InSb<sub>3</sub>SeTe<sub>5</sub> (R3m); DFT-LDA; calculated bandgap: 0.00 eV
TiSe (P-6m2); vdW-DF; calculated bandgap: 0.00 eV
HfAuCuZn (F-43m); DFT-LDA; calculated bandgap: 0.00 eV
Rb2CuBr3Cl (Amm2); HSE06 hybrid DFT (remark: not the ground state); calculated bandgap: 1.98 eV
Li<sub>3</sub>Fr<sub>2</sub>I<sub>5</sub> (C2/m); r2SCAN+D3(BJ)-ATM; calculated bandgap: 4.33 eV
HgPb<sub>3</sub>Te<sub>4</sub> (R3m); r2SCANh; calculated bandgap: 1.10 eV
ordered K<sub>0.5</sub>Na<sub>0.5</sub>TlI<sub>2</sub> (P2/m), uniaxial [100] strain of +3%; revM11; calculated bandgap: 7.65 eV
ordered In<sub>0.5</sub>Al<sub>0.5</sub>Se (Cc); DD-r2SCANH; calculated bandgap: 2.04 eV
Pd<sub>8</sub>CuCo (Cmmm), 9 GPa; PBEsol+SOC; calculated bandgap: 0.00 eV
SnAl<sub>2</sub>Se (I-42d); DFT-LDA; calculated bandgap: 0.74 eV
BaNaTeF (P4/nmm); QSGW; calculated bandgap: 4.70 eV
HfLiNO (P-6m2); HSE06 hybrid DFT; calculated bandgap: 3.01 eV
BiS2 (P-1); GW (G0W0@HSE06); calculated bandgap: 1.88 eV [measured: BiS2 (C2/m): optical gap = 1.1 eV (at an unstated temperature, by UV-Vis-NIR spectroscopy)]
AlZn<sub>2</sub>Ti (P4/mmm); HSE06 hybrid DFT; calculated bandgap: 0.00 eV
Zn<sub>2</sub>GeO<sub>4</sub> (Cmmm); HSE06 hybrid DFT; calculated bandgap: 2.93 eV [measured: Zn2GeO4 (R-3): band gap = 4.68 eV]
AlMg<sub>2</sub>Ba<sub>2</sub> (C2/m); HSE06 hybrid DFT; calculated bandgap: 0.00 eV
ZnAg<sub>2</sub>SiSe<sub>2</sub>S<sub>2</sub> (C2); r2SCANh; calculated bandgap: 2.37 eV
ordered Cd<sub>0.2</sub>Zn<sub>0.8</sub>S<sub>0.4</sub>Te<sub>0.6</sub> (R3m), biaxial ε<sub>∥</sub> = +1.6%, (10-10) plane; DFT (PBEsol); calculated bandgap: 0.25 eV
GaZnCoIr (F-43m); HSE03; calculated bandgap: 0.00 eV
AuCuRb<sub>2</sub>C<sub>4</sub> (Pmmm), 1.5 GPa; HSE06 hybrid DFT; calculated bandgap: 2.89 eV
Ga4N2PAs (I-4); HSE06 hybrid DFT; calculated bandgap: 1.91 eV
SrCuSeF (P4/nmm); WC; calculated bandgap: 1.06 eV [measured: SrCuSeF (P4/nmm): band gap = 2.8 eV (film, UV-vis-NIR optical transmission)]
V<sub>2</sub>ZnO<sub>6</sub> (C2); DD-RSH-CAM (remark: doubtful: this method may have relaxed the cell to another structure than the given one); calculated bandgap: 5.60 eV [measured: optical gap = 2.09 eV (from a Tauc plot for an indirect gap, at an unstated temperature, by diffuse reflectance, on a powder)]
NbOsP (F-43m); HSE12; calculated bandgap: 1.14 eV